First-principles data

HSE06@PBE predicts that PdLi2O2(010) (space group Immm, orthorhombic) (7.6 Å film) has an electron affinity of 2.4 eV.
In experiments on Na3Sb (hexagonal, P63/mmc), the electron affinity is 2.5 eV (n-type). DFT-r2SCAN predicts that hexagonal Na3Sb(0001) (19.1 Å film) has an electron affinity of 1.9 eV.
DFT-r2SCAN predicts that the (010) surface of InGa2Al2As5 (space group Cm) (8.2 Å film) has an electron affinity of 3.9 eV.
In the lab, WS2 (R3m) shows an electron affinity of 3.62 eV (film, 1 layer, inverse photoemission with UPS). HSE06@PBE predicts that a sheet of 2H-WS2 (space group P63/mmc) (4 layers) has an electron affinity of 3.7 eV.